As measured, CaF2 (Fm-3m) has a smallest direct gap of 12.1 eV (far-UV reflectance). With r2SCAN, we obtain for fluorite calcium difluoride a theoretical lowest direct band-gap energy E$_{dir}$ of 7.978 eV.
Calculations on BiScO$_{4}$ (I$\bar{4}$, tetragonal) with PBEsol0 yield a theoretical lowest direct band-gap energy E$_{dir}$ of 4.746 eV.
In the lab, unstrained HfO2 (phase not stated) shows a smallest direct gap of 5.9 eV. Calculations on HfO2 (P42/nmc) (+2% uniaxial strain along [001]) with GW (G0W0 from PBE) yield a theoretical lowest direct band-gap energy E$_{dir}$ of 6.196 eV.
Calculations on Ga$_{3}$AlSb$_{4}$ (P$\bar{4}$3m, cubic) with PBE (remark: doubtful: the gap is so narrow that the bands may be crossed or inverted) yield a theoretical lowest direct band-gap energy E$_{dir}$ of 0.043 eV.
Calculations on Ga$_{4}$Se$_{3}$S (P3m1, trigonal) (biaxially strained by -4.5% in the (0001) plane) with HSE06@PBE yield a theoretical lowest direct band-gap energy E$_{dir}$ of 2.942 eV.
With GW (G0W0 from PBE), we obtain for Mo$_{2}$SSe$_{2}$Te (P3m1, trigonal) a theoretical lowest direct band-gap energy E$_{dir}$ of 1.094 eV.
Experimentally, PbS0.5Se0.5 (alloy, Fm-3m) has a band gap of 0.33 eV (300 K). Calculations on Pb$_{2}$SSe (R$\bar{3}$m, rhombohedral) with HSE06 yield a theoretical lowest direct band-gap energy E$_{dir}$ of 0.673 eV.
With TASK, we obtain for NaLuS2 (R-3m) (+4.5% uniaxial strain along [1-100]) a theoretical lowest direct band-gap energy E$_{dir}$ of 4.503 eV.
Experimentally, LaScO3 (Pnma) has a band gap of 6.0 eV (onset of optical conductivity). Calculations on orthorhombic lanthanum scandium oxide with HSEsol yield a theoretical lowest direct band-gap energy E$_{dir}$ of 5.841 eV.
Calculations on SnSi$_{4}$C$_{5}$ (P3m1, trigonal) with PBE0@PBE yield a theoretical lowest direct band-gap energy E$_{dir}$ of 3.880 eV.
Experiment gives unstrained AlP (F-43m) a smallest direct gap of 3.6 eV (298 K). Calculations on wurtzite AlP (P63mc) (+1% uniaxial strain along [11-20]) with GW (G0W0 from PBE) yield a theoretical lowest direct band-gap energy E$_{dir}$ of 3.231 eV.
Calculations on α-cadmium(II) sulfate (biaxially strained by +3% in the (100) plane) with HSE06@PBE yield a theoretical lowest direct band-gap energy E$_{dir}$ of 4.960 eV.